Calculated properties

We ran HSE06 hybrid DFT on tetragonal BaMg₂AuZn in I4mm, no. 107 and found that its calculated bandgap energy is 0.00 eV.
We ran DFT (PBEsol) on HfTiFe3As2 in R3m (2 + 2 superlattice) and found that its calculated bandgap energy is 0.54 eV.
When orthorhombic MgHgCd₂Se₄ in P222₁, no. 17 (2 + 2 superlattice) is calculated with HSE06 hybrid DFT, the calculated bandgap energy is 1.43 eV.
When cubic antiperovskite Ca₃GeO is calculated with HSE12s, the calculated bandgap energy is 0.52 eV. Experiment gives Ca3GeO (Imma) an optical gap of 0.8 eV (from a Tauc plot for a direct gap, at room temperature, by diffuse reflectance, on a pressed powder).
We ran DFT (PBEsol) on orthorhombic ScCuSi in Pnma, no. 62 and found that its calculated bandgap energy is 0.00 eV.
When rhombohedral Hf₂GaC in R3m, no. 160 is calculated with HSE06 hybrid DFT, the calculated bandgap energy is 0.00 eV.
We ran HSE06 hybrid DFT on orthorhombic Mn₂N (dimanganese nitride) in Pnnm, no. 58 and found that its calculated bandgap energy is 0.00 eV.
We ran HSE06 hybrid DFT on EuAuAs in P63/mmc and found that its calculated bandgap energy is 0.00 eV. Experimentally, it has a band gap of 0 eV (metallic, no gap).
When an ultrathin sheet of Ti₂PSe₂ is calculated with DFT-LDA, the calculated bandgap energy is 0.00 eV.
We ran HSE06 hybrid DFT on orthorhombic BaMg₂Pt in Cmcm, no. 63 and found that its calculated bandgap energy is 0.00 eV.
We ran PBEsol+DMFT on monoclinic YFeC₂ in Cc, no. 9 and found that its calculated bandgap energy is 0.00 eV.
When trigonal BaSrZr₂As₄ in P3̄m1, no. 164 (2 + 2 superlattice) is calculated with HSE06 hybrid DFT, the calculated bandgap energy is 0.00 eV.